DFT results

* B₂LaO₆Sc (10-17) surface [No. 148]: r²SCAN surface energy 0.99 J m⁻²
* Ba13La2Ti16O48 [R3m]: r²SCAN optical permittivity ε_opt 5.41, wavenumber of the lowest optical phonon at the Γ point 66 cm⁻¹, frequency of the highest optical mode at the Γ point (LO–TO splitting included) 802 cm⁻¹, mean wavenumber of the polar vibrational modes 138 cm⁻¹
* ZnIn3SnN5 [P21]: r²SCAN+rVV10 calculated density 6.81 g/cc, formation energy ΔE_cp relative to the most competing phases 7 meV per atom, cohesive energy of the solid 3.85 eV/atom
* CaGeTe2 [R-3m]: Boltzmann transport with scattering in proportion to the density of states (r²SCAN's bands fitted to HSE06's, with spin-orbit coupling) Seebeck coefficient at 600 K and an electron concentration of 10²¹ cm⁻³ with a scattering rate proportional to the density of states -38 uV/K, thermopower at 600 K for hole doping of 10²¹ cm⁻³ in the DOS scattering model 71 uV/K
* rhombohedral Bi₂Te₃ [No. 166]: r²SCAN+rVV10 cell volume per atom 35.1 Å3/atom [observed: volume = 33.95 Å³/atom (diffraction)]
* CeN₂Ti [No. 59]: r²SCAN calculated density 6.87 g/cc, formation energy ΔE_cp relative to the most competing phases 69 meV per atom, cohesive energy of the solid 6.31 eV/atom, DOS(E_F) 0.41 per eV per atom
* Ge₃Nb₁₃ [No. 202]: r²SCAN rigidity modulus 75 GPa, tensile modulus 197 GPa
* SiTe2O8 [C2]: HSE computed min. direct gap 3.44 eV, computed E_gap with SO coupling 3.45 eV, calculated density 5.01 g/cc, formation energy ΔE_cp relative to the most competing phases 12 meV per atom
* Be₄CdTe₅ [No. 82]: r²SCAN+rVV10 ΔH_f -0.45 eV/atom
* As₃Hf₂ [No. 129]: r²SCAN+rVV10, from the Fermi surface mean plasma frequency 4.86 eV
* AlSe₄Zn₃ [No. 215]: r²SCAN, for the best-conducting or the mean polarisation first plasmon energy E_p (best-conducting or mean polarisation) 1.53 eV
* rhombohedral Cl₃CsGe: r²SCAN+rVV10 calculated density 3.37 g/cc, formation energy ΔE_cp relative to the most competing phases -16 meV per atom, cohesive energy of the solid 3.35 eV/atom [observed: Cl3CsGe (hexagonal): density = 3.15 g/cm³ (298 K)]